Calculated properties

At the HSE06@PBE level, orthorhombic YNbO4 in Cmmm, no. 65 (lattice fixed to that of BiNbO4) shows a computed electronic band gap of 4.1 eV. Experiment gives unstrained YNbO4 (monoclinic fergusonite, C2/c) a band gap of 4.56 eV (powder, 300 K, diffuse reflectance).
At the GGA-PBE level, trigonal MnFeSe2 in P-3m1, no. 164 (uniaxially strained by -1.6% along [0001]) shows a volume per atom of 17 Å³ per atom.
According to GGA-PBE, C14 HfFe2 in P63/mmc, no. 194 (uniaxially strained by +1.5% along [0001]) has a net spin moment of 1.0 μB/atom. Experimentally, unstrained HfFe2 (Fd-3m) has a net moment of 1.12 μB/atom (at 4.2 K).
At the GGA-PBE level, InGaAl2N4 in Cm (-1.6% biaxial strain in the (001) plane) shows an a-axis length of 11.76 Å, a length of lattice vector b of 3.200 Å, a c of 5.686 Å, a crystallographic density Dx of 5.126 g cm⁻³, a mean nearest-neighbor separation of 1.931 Å and a shortest bond length from Al to its first coordination sphere of 1.868 Å.
According to GGA-PBEsol, Nb8CN7 in C2/m (-0.5% uniaxial strain along [100]) has a computed electronic band gap of 0.0 eV.
At the GGA-PBEsol level, rhombohedral Cu5As in R32, no. 155 shows a density of states at the Fermi level of 0.336 states/eV per atom.
At the GGA-PBE level, rocksalt RbF in Fm-3m, no. 225 ((110) in-plane biaxial strain of -1%) (remark: without LO-TO splitting) shows a maximum zone-center phonon frequency (no LO-TO splitting) of 145 1/cm. Experimentally, unstrained RbF (Fm-3m) has a highest zone-centre phonon of 156 cm⁻¹ (far-infrared reflection).
According to GGA-PBE, trigonal Ga4N2PAs in P3m1, no. 156 (uniaxially strained by +1.5% along [0001]) has a volume per atom of 17 Å³ per atom.